With PBEsol, we obtain for Al5P2As2Sb in Imm2 a volume of 23.0 A^3/atom. With r2SCAN, we obtain for orthorhombic tridymite (SiO2) in C222_1 (uniaxial strain ∥ [100]: -0.8%) a volume of 14.7 A^3/atom. In the lab, unstrained SiO2 (C2221) shows a volume of 15.08 Å³/atom (diffraction). Calculations on Al4P3Sb in Amm2 with PET-OMAD-S (machine-learned potential) yield a volume of 22.4 A^3/atom. Calculations on GeSc2Te4 in R-3m with PBEsol yield a volume of 28.9 A^3/atom. Calculations on Zn3CdTe4 in P-4m2 with Stillinger-Weber (force field) yield a volume of 29.7 A^3/atom. With PBE+D3, we obtain for Cs3HI2 in P4/mmm a volume of 58.0 A^3/atom. With revTPSS, we obtain for CdMgB2C2 in Pmm2 a volume of 11.3 A^3/atom. Calculations on CuRh in Pm-3m (under 12 GPa) with CHGNet 0.3.0 (machine-learned potential) yield a volume of 12.5 A^3/atom. With PBE+D3(BJ), we obtain for SnNbS3Se in P3m1 a volume of 21.0 A^3/atom. Calculations on In2SrBaO5 in Cc (uniaxial strain ∥ [100]: +1%) with PBE yield a volume of 16.8 A^3/atom. Calculations on Zr2SrBaO6 in P4/mmm with PBEsol yield a volume of 14.4 A^3/atom. Calculations on Rh4CuCoO8 in F-43m (uniaxial strain ∥ [001]: -0.75%) with PET-OMat-S (machine-learned potential) yield a volume of 11.3 A^3/atom. Calculations on Ga6Na3K in I4mm ((001) biaxial strain, ε = +1.5%) with LDA yield a volume of 23.4 A^3/atom. With PBEsol, we obtain for TiCe in R-3m a volume of 20.6 A^3/atom. Calculations on SnTiBa2O6 in P4/mmm (uniaxial strain ∥ [001]: +1.2%) with r2SCAN yield a volume of 13.5 A^3/atom. Calculations on MoSTe in R3m ((0001) biaxial strain, ε = -1.5%) with LDA yield a volume of 20.0 A^3/atom. With PBE, we obtain for InCuC2O6 in R-3 ((0001) biaxial strain, ε = +2.25%) a volume of 11.1 A^3/atom. With MACE-MPA-0 (machine-learned potential), we obtain for MAX-phase V2CGe a volume of 11.7 A^3/atom. With PBEsol, we obtain for SnSrLi2S4 in I-42m (under 1 GPa) a volume of 21.1 A^3/atom. In experiments on SnSrLi2S4 (I-42m) at ambient pressure, the volume is 21.94 Å³/atom (296 K, diffraction). Calculations on Ni4ZrCe in F-43m ((001) biaxial strain, ε = -3%) with PET-OMat-S (machine-learned potential) yield a volume of 14.5 A^3/atom. With PET-OMat-S (machine-learned potential), we obtain for PtMnF6 in R-3 (remark: not the ground state) a volume of 14.4 A^3/atom. Measurements on PtMnF6 (R-3) find a volume of 13.30 Å³/atom (diffraction). Calculations on Ge2BiSb3Te8 in Cm with PET-OMat-S (machine-learned potential) yield a volume of 31.3 A^3/atom. With PET-OMat-S (machine-learned potential), we obtain for WLa2MgO6 in R-3 ((11-20) biaxial strain, ε = +3.6%) a volume of 13.4 A^3/atom. With PBEsol, we obtain for CsCl-type LiAg in Pm-3m (+1% uniaxial strain along [110]) a volume of 15.1 A^3/atom. Experiment gives unstrained LiAg (Pm-3m) a volume of 15.90 Å³/atom (diffraction). With MACE-MPA-0 (machine-learned potential), we obtain for SnSiC2 in P-4m2 ((001) biaxial strain, ε = +1.6%) a volume of 13.5 A^3/atom. With PBEsol, we obtain for ZnPbSe2 in R3m (under 1.5 GPa) a volume of 28.0 A^3/atom. Calculations on Sn2SiGe3 in P3m1 with GFN1-xTB (tight binding) yield a volume of 26.5 A^3/atom. With MACE-MPA-0+D3(BJ) (machine-learned potential), we obtain for defect stannite Ga2ZnS4 a volume of 20.7 A^3/atom. Calculations on baddeleyite-type TaNO with LDA yield a volume of 10.4 A^3/atom. In the lab, TaNO (P21/c) shows a volume of 10.76 Å³/atom (diffraction). Calculations on ZrCo6SiGe5 in P6mm (under 5 GPa) with PBE yield a volume of 12.8 A^3/atom. Calculations on VSnS4 in P-3m1 (+1% uniaxial strain along [1-100]) with LDA yield a volume of 18.8 A^3/atom. With MACE-MPA-0 (machine-learned potential), we obtain for FeNiB2 in I-4m2 a volume of 7.8 A^3/atom.